Calculated properties

According to r2SCAN+U, Na2Cu2Mn2Cl11 (#2) has a maximum atomic magnetic moment μ_max of 4.26 μ_B, a spontaneous magnetization of 0.21 T, a magnitude of the spin polarization at the Fermi level of 100 % and an energy change from FM to the most stable non-FM ordering of -4 meV per magnetic atom.

According to DFT-r2SCAN, NaBiHf2O6 (#7) has an atomic volume of 13.4 Å³/atom.

According to DFT-PBE, OsB (#187) has a magnetic moment of 0.00 μ_B/atom.

According to HSE06, on r2SCAN+rVV10's cells, CuScS2 (#156) has a strain-induced change in E_g (HSE06, 1% in-plane tension) of 83 meV.

At the DFT-r2SCAN level, CsFeTiO4 (#51) shows an atomic volume of 21.4 Å³/atom.

According to r2SCAN+rVV10, CaPdCl6 (#146) has a theoretical band gap of 1.78 eV.

At the DFT-r2SCAN level, Y2O2(CN2) (#164) shows an atomic volume of 13.9 Å³/atom.

At the PBEsol, from the elastic constants level, Zr3Al3C5 (#187) shows a polycrystalline longitudinal sound velocity of 8.88 km s⁻¹, a polycrystalline shear wave velocity v_s of 5.46 km s⁻¹ and a Debye characteristic temperature from elastic data of 782 K.

At the r2SCAN+rVV10 level, Rb3As7 (#11) shows an E_f of -0.41 eV atom⁻¹.

According to DFT-r2SCAN, ThFe2Co3 (#65) has an E_f of -0.05 eV atom⁻¹.

At the DFT-PBE level, HfZn2Ga2 (#65) shows a theoretical band gap of 0.00 eV.

At the r2SCAN+U level, MnTeO4 (#109) shows a current spin polarization along the optimal direction of 0.0 %, a maximum altermagnetic spin splitting of 0.00 eV, an average AM spin splitting of 0.000 eV and an E(lowest non-altermagnetic order) − E(lowest altermagnetic order) of -62.1 meV per magnetic atom.

According to DFT-r2SCAN, Li3Mn2SnAs (P4/nmm) has an atomic volume of 17.8 Å³/atom.

At the DFT-r2SCAN level, Na2Zn4O5 (#12) shows a theoretical band gap of 1.39 eV.

At the r2SCAN+rVV10 level, FeTaCl7 (#131) shows a magnetic moment of 0.00 μ_B/atom.

At the DFT-PBE level, TlBr (#216) shows an atomic volume of 52.8 Å³/atom. Experimentally, TlBr (Pm-3m) has a volume of 31.52 Å³/atom (diffraction).

According to r2SCAN+rVV10, CuFeSiO4 (#82) has an energy change from FM to the most stable non-FM ordering of 8 meV per magnetic atom.

According to r2SCAN+U, LiMo2O4 (P21) has an E_f of -2.04 eV atom⁻¹.

At the DFT-r2SCAN level, Ba2GdTaO6 (I4/m) shows an E_f of -3.43 eV atom⁻¹.

According to r2SCAN+rVV10, CsLi2Cl3 (#60) has an atomic volume of 25.2 Å³/atom.

According to r2SCAN+rVV10, Li2CrO2 (#71) has a shear modulus G of 61 GPa and an E of 152 GPa.

According to DFT-r2SCAN, NaAgC2 (#123) has a theoretical direct gap E_g^dir of 1.90 eV.

According to r2SCAN+D4, claudetite II (As2O3) has a density of 4.05 g/cm3 and a formation energy ΔE_cp relative to the most competing phases of 5 meV/atom. Experimentally, it has a density of 4020 kg/m³, or 4.02 g/cm³ (monoclinic (claudetite II)).

At the DFT-r2SCAN level, RbFeO(SO4) (#4) shows an atomic volume of 17.2 Å³/atom.

According to DFT-r2SCAN, CaMgAlF7 (#74) has a magnetic moment of 0.00 μ_B/atom.

At the r2SCAN+U level, TlNiF4 (#88) shows a density of 5.46 g/cm3 and a formation energy ΔE_cp relative to the most competing phases of 320 meV/atom.

At the DFT-r2SCAN level, HfFeSi (Pnma) shows a density of 9.75 g/cm3, a formation energy ΔE_cp relative to the most competing phases of -65 meV/atom, an atomization energy per atom of 5.92 eV atom⁻¹ and a total DOS at the Fermi energy of 0.21 per eV per atom.

According to a study of an altermagnet's splitting in HSE06 (with r2SCAN's k-mesh correction), NaMoOF2 (#74) has a HSE06-calculated average altermagnetic (AM) splitting of opposite-spin bands of 0.017 eV.

According to mBJ, KSbSeS (#9) has a theoretical E_g^dir − E_g (mBJ) of 0.00 eV.

At the DFT-r2SCAN level, ScTi2CuB4 (#25) shows a magnetic moment of 0.00 μ_B/atom.

At the DFT-r2SCAN level, SrCrBi (#129) shows a magnetic moment of 0.00 μ_B/atom.

According to optB86b-vdW, Bi4TeSe5 (Pm) has an E_f of -0.36 eV atom⁻¹.